First-principles data

## Kr (Pm-3n, #223), pressure: 1.5 GPa
ωB97X results
calculated minimum direct band gap: 12.78 eV
expt.: Kr (Fm-3m) at ambient pressure: band gap 11.6 eV (exciton series limit in absorption and reflection)

## CoAsO4 (C2/m, #12), pressure: 2 GPa
GW (G0W0@r2SCAN) results
calculated minimum direct band gap: 3.197 eV

## Cs2Sr2SbAs (P4mm, #99)
DFT-HSE06 results
calculated minimum direct band gap: 1.841 eV

## Ba2LaAsO6 (Fm-3m, #225)
MS2 results
calculated minimum direct band gap: 4.353 eV

## RbCl2F (P4/mmm, #123)
vdW-DF-C09 results
calculated minimum direct band gap: 2.065 eV

## In3Ga2AlAs6 (C222, #21)
evGW0@r2SCAN results
calculated minimum direct band gap: 0.967 eV

## BaLu2ZnSe5 (I4/mcm, #140)
HISS results
calculated minimum direct band gap: 1.772 eV

## Ag3PSe4 (Pmn2_1, #31)
GW (G0W0@r2SCAN) results
calculated minimum direct band gap: 1.509 eV

## BaCN2 (R-3m, #166)
DFT (LDA) results
calculated minimum direct band gap: 3.713 eV

## InNbO4 (F-43m, #216)
DFT-HSE06 results
calculated minimum direct band gap: 6.007 eV

## NaAl2S3I (Cm), on the lattice of AgAl2S3I
DFT-HSE06 results
calculated minimum direct band gap: 3.256 eV

## ordered Cd0.75Zn0.25O (P-43m, #215), under biaxial strain of -1% in the (110) plane
DFT-HSE06 results
calculated minimum direct band gap: 1.209 eV
strain energy per atom: 1.358 meV/atom
mean biaxial stress (tension positive): -1.425 GPa
expt.: unstrained Cd0.75Zn0.25O (alloy, Fm-3m): optical gap 2.8 eV

## Pb3Zr2TiO9 (P3m1)
DFT-HSE06 results
calculated minimum direct band gap: 4.025 eV

## LiZnPO4 (I-4, #82)
DFT-HSE06 results
calculated minimum direct band gap: 7.065 eV

## CaInO2Cl (C2/m, #12)
revM11 results
calculated minimum direct band gap: 10.02 eV

## pyrite-type ZnSe2 (Pa-3, #205)
DSH results
calculated minimum direct band gap: 1.982 eV